First-principles data

| compound | space group | case | functional | volume [Å³ per atom] | expt. |
|---|---|---|---|---|---|
| Cu2Si3 | #164 | - | PET-OMAD-S (machine-learned potential) | 14.2 | - |
| Cu2Se3 | #63 | biaxially strained by +2.4% in the (010) plane | rev-vdW-DF2 | 21.5 | - |
| Sc3RuIr2In3 | #189 | - | PBEsol | 18.1 | - |
| CdAlNO | Pmc21 | - | HSE06 | 12.8 | - |
| CoCuInSb | #10 | +0.8% [010] uniaxial strain | MACE-MPA-0 (machine-learned potential) | 18.1 | - |
| CdZr2Mo | P4/mmm | - | LDA | 18.9 | - |
| PdAuAg2 | P-3m1 | - | PBEsol | 19.4 | - |
| Sb | Fm-3m | - | PBEsol | 26.0 | volume 24.49 Å³/atom (diffraction) |
| silicon(IV) oxide (SiO2) | #141 | +1% [100] uniaxial strain | PBEsol | 20.2 | unstrained SiO2 (P3221): volume 12.57 Å³/atom (diffraction) |
| CaCuBi | #194 | - | r²SCAN | 24.9 | - |
| Ba6MgPbO2 | #225 | biaxially strained by +1% in the (001) plane | PET-MAD-S 1.6 (machine-learned potential) | 34.0 | - |
| Ag2SiSe3 | Cmc21 | - | HSE06 | 25.0 | - |
| Ti2HfVN4 | R3m | - | r²SCAN | 9.8 | - |
| Cs2SnCl2At2 | #139 | - | PBEsol | 42.2 | - |
| Ta5WMn4 | #123 | at 3 gigapascals | r²SCAN | 14.5 | - |
| AgMnSi | #129 | - | SevenNet-0 (machine-learned potential) | 15.0 | - |
| CaLaNi2Si4 | #38 | - | optB88-vdW | 17.7 | - |
| K2LaSbTe3S | Pm | - | r²SCAN | 35.7 | - |
| ScBr2I | C2/m | +1.2% biaxial strain in the (001) plane | HSE06+D3 | 35.4 | - |
| α-molybdenum diboride | #191 | -0.5% [1-100] uniaxial strain | LDA | 8.4 | unstrained MoB2 (P6/mmm): volume 8.27 Å³/atom (diffraction) |
| Ba2TiSnO6 | P4/mmm | P4/mmm order with 33% unlike pairs | PET-OMat-S+D3(BJ) (machine-learned potential) | 13.6 | - |
| Pd3Cu3Ga2 | #47 | - | r²SCAN+SOC | 13.4 | - |
| chalcopyrite CuBSe2 | - | biaxially strained by -0.5% in the (100) plane | PBEsol | 16.5 | - |
| Mg4CuS5 | #71 | - | PBEsol | 16.7 | - |
| SnGeTe2 | #166 | - | r²SCAN | 29.4 | - |
| Sr2PtCd3Ga4 | #115 | - | HSE06 | 23.2 | - |
| MgVO3 | #63 | biaxially strained by +1.6% in the (100) plane | PBEsol | 14.2 | unstrained MgVO3 (Cmmm): volume 13.88 Å³/atom (diffraction) |
| CsNaMgCdBi2 | Pmm2 | - | HSE06 | 36.6 | - |
| PbHfS3 | #221 | - | PBEsol | 23.7 | PbHfS3 (Pnma): volume 23.40 Å³/atom (diffraction) |
| BaLuO6I | #149 | - | SevenNet-0 (machine-learned potential) | 16.9 | - |
| Fe5RhPt2 | #139 | - | PBEsol | 12.7 | - |
| MoRh | Cmmm | - | SOGGA | 14.3 | - |